formula	space group	case	theory	remark	result	expt.
BiCoSe	Pmn2_1	-	HSEsol	-	bulk modulus 110 GPa	-
Ga2In3MgO8	Imm2	-	DFT-PBEsol	-	bulk modulus 148 GPa	-
rutile-type IrO2	-	-	MACE-MPA-0 (machine-learned potential)	-	volume 11.1 Å³ per atom	volume 10.68 Å³/atom (diffraction)
InB4NP4	R3m	-	DFT (LDA)	-	volume 12.2 Å³ per atom	-
fluorite-type SrCl2	Fm-3m	-	DFT-r2SCAN	-	volume 28.4 Å³ per atom	volume 28.30 Å³/atom (diffraction)
F	Cmce	at 2 GPa	rVV10	-	volume 11.7 Å³ per atom	-
Hf2Lu2O5Se2	I4/mmm	-	DFT-PBEsol	-	hole mass (harmonic mean over directions) 0.464 m_e; shear modulus (Hill average) 54.60 GPa; Young's modulus (Hill average) 143.9 GPa; elastic constant C11 232.2 GPa; elastic constant C12 67.44 GPa	-
ordered Si0.5Ge0.375Sn0.125	Pm	-	r2SCAN+SOC	doubtful: the gap is so narrow that the bands may be crossed or inverted	computed smallest direct gap 0.074 eV	-
La4NiPt3Zn2	Cm	-	DFT-r2SCAN	-	computed band gap 0.00 eV	-
MnFeGa2	Fm-3m	on the lattice of MnFeAl2	DFT-HSE06	-	lowest optical phonon at the zone centre (negative if imaginary) 151.8 cm⁻¹	-
O5Sr3Zn2	Immm	-	MACE-MPA-0 (machine-learned potential)	-	bulk modulus 97 GPa	-
OSSrZn	P6_3mc	on the lattice of BaZnOS	DSH	-	computed smallest direct gap 4.070 eV	-
CuLaS3Sn	P2_1/m	+1% biaxial strain in the (001) plane	DFT-HSE06	-	computed smallest direct gap 2.279 eV	-
MoN2	P63/mmc	+2.4% uniaxial strain along [11-20]	r2SCAN+rVV10	-	energy relative to the unstrained cell 7.216 meV/atom; uniaxial stress, positive in tension 10.28 GPa	-
ordered Mg0.375Cd0.625S	R3m	-	DFT-PBEsol	-	volume 23.9 Å³ per atom	-
BrCLaN2	P2_1/m	on the lattice of LaCN2Cl	r2SCAN50	-	computed smallest direct gap 7.680 eV	-
Rb2Ca2AsSb	P4mm	-	DFT-r2SCAN	-	formation energy -1.01 eV per atom	-
Ra2MgSeO6	Fm-3m	-	DFT-r2SCAN	-	density 8.059 g/cm³; mean distance to the nearest neighbour 2.091 Å; lattice constant a 8.127 Å; mean distance from the Mg site to its 6 nearest neighbours 2.216 Å	-
ordered AlP0.75As0.25	I-42m	-1.2% uniaxial strain along [001]	DFT-PBEsol	-	volume 21.0 Å³ per atom	-
AuGaMg2Se4	I-42m	-	DFT-r2SCAN	-	volume 25.3 Å³ per atom	-
AgSrZn	P-6m2	on the lattice of SrAuAg	DFT-r2SCAN	-	mean distance to the nearest neighbour 2.954 Å; mean distance from the Zn site to its 3 nearest neighbours 2.735 Å	-
PtGe2	Pnnm	-	DFT-HSE06	-	computed band gap 0.00 eV	band gap 0 eV (metallic, no gap)
Mn6SSe2Te3	Pm	-	AM05	not the ground state	net magnetic moment 2.48 μB per atom	-
Ca2MnAg3Ge4	C222	-	DFT-r2SCAN	-	net magnetic moment 0.39 μB per atom	-